First-principles data

Compound & Symmetry & Functional & Result & experimental value \\
\hline
MgNiZn & Imma & r2SCAN & electronic DOS at the Fermi energy 0.42 per eV per atom & - \\
tetragonal Ba$_{2}$AuZn$_{3}$Ge$_{4}$ & P$\bar{4}$m2 & r2SCAN & reflectance at 450 nm 54 %; reflectance at 550 nm 49 %; reflectance at 633 nm 47 %; reflectance at 650 nm 46 % & - \\
alpha-BaZn$_{2}$As$_{2}$ & - & HSE06 & calculated minimum direct band gap 0.78 eV; calculated SOC-corrected band gap 0.72 eV & BaZn2As2 (tetragonal ThCr2Si2-type (beta), I4/mmm): band gap 0.23 eV (ceramic, four-probe dc conductivity) \\
orthorhombic La$_{2}$Sn$_{3}$Bi$_{3}$ & Pmmm & r²SCAN+rVV10 & volume-normalized absorption cross section of a small nanosphere in water (400–700 nm) 14 μm²/μm³; volume-normalized absorption cross section of a small nanosphere in water (700–1350 nm) 3.5 μm²/μm³ & - \\
cubic BaAuP & P2$_{1}$3 & r²SCAN+rVV10 shifted to the HSE06 gap & static index of refraction (electronic only) 3.78; high-frequency dielectric constant 14.3; refractive index n (λ = 589 nm) 4.21; direct absorption onset at α = 1 μm⁻¹ 1.25 eV; calculated absorption threshold measured from the band-gap energy 0.17 eV; direct absorption onset at α = 10 μm⁻¹ 1.29 eV & - \\
monoclinic UNpBr$_{6}$ & C2/m & r²SCAN+rVV10 & calculated minimum direct band gap 0.95 eV; calculated SOC-corrected band gap 0.90 eV & - \\
orthorhombic MgSn$_{2}$Sb$_{2}$ & Cmc2$_{1}$ & r²SCAN+rVV10 & occupation n_5s per Sn atom 1.8; occupied Sn 5s band center relative to the Fermi level -6.65 eV; occupation n_5p per Sn atom 2.2; occupied Sn 5p band center relative to the Fermi level -3.66 eV; occupation n_5s per Sb atom 1.7; occupied Sb 5s band center relative to the Fermi level -9.39 eV & - \\
monoclinic Pt$_{2}$Ag$_{3}$ & Pm & r2SCAN & worst-axis ρ$_{0λ}$ 19.0 ×10⁻¹⁶ Ω m² & - \\
Br$_{2}$CaCsI & I4/mcm & r²SCAN+rVV10 & mean net atomic charge of Cs from Bader analysis 0.85 e; mean net atomic charge of Ca from Bader analysis 1.55 e; mean net atomic charge of I from Bader analysis -0.78 e; mean net atomic charge of Br from Bader analysis -0.81 e & - \\
trigonal Li$_{2}$PuBr$_{6}$ & P$\bar{3}$1c & r²SCAN+rVV10 & mean atomic volume 28.0 Å³/atom & - \\
NaMnZrS3 & Cmcm & HSE06 & calculated band gap 0.00 eV & - \\
BaAu2SiSe4 & I222 & r²SCAN+rVV10 shifted to the HSE06 gap & refractive index n along [100] at λ = 589 nm 3.02; index of refraction for b-polarized light (589 nm) 2.95; refractive index along the c axis at 589 nm 2.77 & - \\